First-principles data

compound  space group  case  experiment  functional  remark  result
RuFe  P4/mmm  +1% strain applied along the [100] axis  -  DFT (PBE)  doubtful; without LO-TO splitting  maximum zone-center phonon frequency (no LO-TO splitting) 148 cm^-1
ordered Sr0.5Ca0.5HfO3  P4/mmm  -  -  DFT (PBEsol)  -  electron effective mass 0.47 m0
CuLiFBr  R3m  -  -  DFT (PBE)  -  calculated density 3.860 g/cm³; mean nearest-neighbour distance 2.179 Å; a-axis lattice constant 3.702 Å; c lattice constant 18.42 Å; avg. NN distance at the F site (4 neighbors) 2.135 Å
Bi4Te3SSe2  Pm  -2% uniaxial strain along [001]  -  PBE+D3(BJ)  -  d_max from Bi to its first coordination shell 3.259 Å; average transverse strain 0.544 %
Na4Fe3NiO8  R-3m  -  -  PBE+U  -  net spin moment 1.00 Bohr magnetons per atom
NaBr2F  P4/mmm  -  -  r2SCAN+D4  -  atomic volume 23.3 Å³/atom
α-quartz germania  -  -  a = 4.972, c = 5.648 Å (quartz type), density 4.23 g/cm³ (hexagonal, 298 K)  DFT (PBE)  -  a-axis lattice constant 5.088 Å; c lattice constant 5.766 Å; calculated density 4.031 g/cm³
ordered SrHf0.5Ti0.5O3  P4/mmm  under 4 GPa pressure  -  DFT (PBEsol)  doubtful  m_h* (harmonic average over directions) 1.235 m0
Ge2Sn4S3Se3  P2/m  -  -  DFT (PBEsol)  -  formation energy per atom -0.36 eV atom⁻¹
rutile TiO2  P42/mnm  +0.75% shear strain between [100] and [001]  unstrained TiO2 (anatase, I41/amd): hole mass 0.8 m_e (298 K)  DFT (PBEsol)  -  m_h* (harmonic average over directions) 2.930 m0; E_strain 0.218 meV per atom; shear stress 0.898 GPa
In2PdLi  Fm-3m  -  -  DFT (PBEsol)  -  elastic modulus C44 58.47 GPa; Hill-averaged Poisson ratio 0.328; longitudinal sound speed in the polycrystalline material 3.894 km s⁻¹; transverse wave speed c_T in a polycrystalline solid 1.969 km s⁻¹; Debye temperature from elastic constants 254.2 K
wurtzite copper(I) chloride  P63mc  -  CuCl (γ, cubic): band gap 3.4 eV (direct, at low temperature)  DFT (PBEsol)  -  theoretical band gap 0.43 eV
PbBaGe2O6  P4/mmm  -  -  MACE-MPA-0 (machine-learned potential)  -  formation energy per atom -1.82 eV atom⁻¹
ordered ScTe0.5Se0.5  R-3m  cell parameters taken from Bi2TeSe  -  DFT (PBE)  doubtful  mean carrier speed at the Fermi energy 2.314 10⁵ m/s
beta-lithium antimonide  -  cell parameters taken from Li3Bi  Li3Sb (Fm-3m): smallest direct gap 3.1 eV (film, optical)  HSE06@PBE  -  theoretical direct band gap 2.515 eV
Al2NI  P-6m2  on the lattice of Ga2NI  -  rVV10  -  electronic density of states near the Fermi level (within about 0.2 eV) 0.189 states/eV per atom
Pd3Fe2Mn  P4/mmm  [001]–[100] shear strain: +1.5%  -  DFT (PBE)  -  mean nearest-neighbour distance 2.676 Å; shortest Mn–neighbor distance in the first coordination shell 2.709 Å; d_max from Mn to its first coordination shell 2.775 Å
H2CdO2  P-3m1  ε = -1.5% along [0001], all other strain components zero  -  MACE-MPA-0+D3(BJ) (machine-learned potential)  -  E_strain 0.441 meV per atom; uniaxial stress σ (positive in tension) -0.946 GPa
AlB2N2P  Imm2  -  -  DFT (LDA)  -  electronic density of states near the Fermi level (within about 0.2 eV) 0.098 states/eV per atom
Mo2W2TaHf  Imm2  -  -  DFT (LDA)  -  theoretical band gap 0.00 eV
NiPdPtFe  R3m  biaxially strained by +2% in the (10-10) plane  -  EAM (force field)  -  atomic volume 13.3 Å³/atom
Au5Pd  R32  -  -  DFT (LDA)  -  formation energy per atom -0.03 eV atom⁻¹
ordered W0.875Mo0.125  C2/m  biaxially strained by +2.4% in the (001) plane  -  DFT (r2SCAN)  doubtful  E_strain 30.12 meV per atom
IrFe2OsTa4  R-3m  -  -  PW91  -  net spin moment 0.44 Bohr magnetons per atom